Formula  Space group  experimental value  Theory  Result
YTa4Se4S4  F-43m  -  DFT (PBE)  E_form -1.0 eV/atom
Li6Ni2N3 (lithium nickel nitride)  Amm2  -  r2SCAN meta-GGA  mean atomic volume 11 Å³ per atom
Cr2VO5  C2/c  -  r2SCAN meta-GGA  highest magnetic moment on any atom 2.25 Bohr magnetons; saturation magnetisation μ_0M_s 0.00 T; FM stabilisation energy against the most favourable competing order -12 meV per magnetic atom
La3YTe6 (lanthanum yttrium telluride)  R-3c  -  HSE06 hybrid DFT  calculated VBM–CBM gap 1.5 eV
B2 mercury telluride  -  HgTe (F-43m): formation enthalpy -33.9 kJ/mol (298 K)  r2SCAN+D4  E_form 0.3 eV/atom
Ti2InN (titanium indium nitride)  P63/mmc  density 6.54 g/cm³ (theoretical density from lattice parameters)  r2SCAN meta-GGA  ρ 6.52 g/cm3; E_hull (compound itself excluded from the hull) -52 meV per atom; E_coh 5.35 eV/atom; N(EF) 0.56 per eV per atom
CsTaCl6 (cesium hexachlorotantalate)  R-3  -  rev-vdW-DF2  ρ 3.82 g/cm3; E_hull (compound itself excluded from the hull) 7 meV per atom
ferroelectric sodium nitrite  -  optical gap 3.14 eV (293.15 K, optical absorption edge), density 2.168 g/cm³ (given as specific gravity)  HSE06 hybrid DFT  calculated smallest direct gap 4.70 eV; ρ 2.12 g/cm3; E_hull (compound itself excluded from the hull) 22 meV per atom